According to HSE, K2ZnF4 [I4/mmm, no. 139] has a calculated smallest direct gap of 8.13 eV.
According to HSE, MgCdS2 [Pmc21] has a calculated smallest direct gap of 3.30 eV.
At the r²SCAN level, Ba(NH2)2 [I41/amd, no. 141] shows a calculated smallest direct gap of 2.61 eV.
Experimentally, Li2CO3 (C2/c) has an optical gap of 7.5 eV (roughly, between 7.1 and 7.6 eV by the onset's assumed shape, at 295 K, by reflection electron energy loss spectroscopy). At the HSE level, high-pressure hexagonal Li2CO3 shows a calculated smallest direct gap of 6.32 eV.
At the GGA-PBE level, InAlF6 [R-3] shows a calculated smallest direct gap of 5.01 eV.
Experimentally, NaF (Fm-3m) has a band gap of 11.5 eV (approximate). Experimentally, NaF (villiaumite, cubic, Fm-3m) has a density of 2.79 g/cm³. At the HSE level, NaF [R3m, no. 160] shows a calculated smallest direct gap of 8.33 eV, a density of 2.79 g/cm3 and an energy above the convex hull of competing phases of 27 meV atom⁻¹.
According to HSE, AsSeS [P3121, no. 152] has a calculated smallest direct gap of 2.69 eV.
At the HSE level, YScO3 [Ibca, no. 73] shows a calculated smallest direct gap of 5.64 eV.